Q: What does rev-vdW-DF2 give for rhombohedral MnSiCl6 [R3, rhombohedral]?
A: The mean atomic volume is 23 Å3/atom.

Q: What does PET-OMat-S+D3(BJ) (machine-learned potential) give for trigonal Ga4Te2SeS [P3m1, trigonal]?
A: The enthalpy of formation is -0.4 eV per atom.

Task: estimate the DFT-r2SCAN result for trigonal CV2 [P-3m1, trigonal].
Answer: N(E) within ~0.2 eV of EF 0.410 states/eV per atom and mean Fermi velocity ⟨vF⟩ 2.429 10⁵ m/s

Task: estimate the DFT (LDA) result for tetragonal iron monoxide [I-4m2, tetragonal] (6 GPa).
Answer: magnetic moment per atom 0.0 Bohr magnetons per atom

Q: What does PET-MAD-S 1.6 (machine-learned potential) give for monoclinic NbHf [Cm, monoclinic]?
A: The mean atomic volume is 20 Å3/atom.

Q: What does SevenNet-0 (machine-learned potential) give for Y2Sc3InN6 [Cm]?
A: The mean atomic volume is 13 Å3/atom.

Q: What does GLLB-SC give for monoclinic silicon(IV) oxide [C2, monoclinic]?
A: The electron effective mass m* is 0.64 m_0.
Experiment gives SiO2 (amorphous) an electron mass of 0.5 m_e (film, tunnelling effective mass, thermally grown thin oxide, Fowler-Nordheim tunnelling).

Q: What does SCAN give for trigonal MoWSe3Te [P3m1, trigonal]?
A: The calculated band gap Eg is 0.8 eV.

Q: What does DFT (LDA) give for ZnFeO2 [P4/mmm]?
A: The mean atomic volume is 9 Å3/atom.

Task: estimate the SevenNet-0 (machine-learned potential) result for orthorhombic GeHfO4 [Cmmm, orthorhombic].
Answer: compression modulus 207 GPa
In experiments on GeHfO4 (I41/a), the bulk modulus is 242 GPa (high-pressure angle-dispersive powder X-ray diffraction).

Task: estimate the DFT-PBE result for monoclinic In2Sc3N5 [C2/m, monoclinic] (-2.25% [001] uniaxial strain, lateral dimensions fixed).
Answer: calculated minimum vertical band gap 1.497 eV

Q: What does DFT-r2SCAN give for tetragonal Cd2SO [P4/mmm, tetragonal] (+1% biaxial strain in (110), no Poisson relaxation)?
A: The mean nearest-neighbour (NN) spacing is 2.542 Å, the shortest O–neighbor distance in the first coordination shell is 2.542 Å and the first-shell O bond distance (max.) is 2.607 Å.

Task: estimate the DFT-PBE result for trigonal InSn2Cu7Ag2 [P3m1, trigonal].
Answer: calculated band gap Eg 0.0 eV

Q: What does DFT-PBE give for cubic calcium titanium trioxide?
A: The lowest optical-branch frequency at the BZ center (negative for an imaginary mode) is -147.1 cm-1 and the mean electronic dielectric constant ε∞ is 6.306.
In the lab, CaTiO3 (Pnma) shows an electronic permittivity of 6 (square of refractive index).

Task: estimate the PET-OMat-S (machine-learned potential) result for tetragonal gadolinium(III) oxide [P-4m2, tetragonal].
Answer: mean atomic volume 17 Å3/atom
In the lab, Gd2O3 (Ia-3) shows a volume of 15.70 Å³/atom (diffraction).

Q: What does HSE03 give for tetragonal TeO2Se [P4/mmm, tetragonal]?
A: The calculated band gap Eg is 0.0 eV.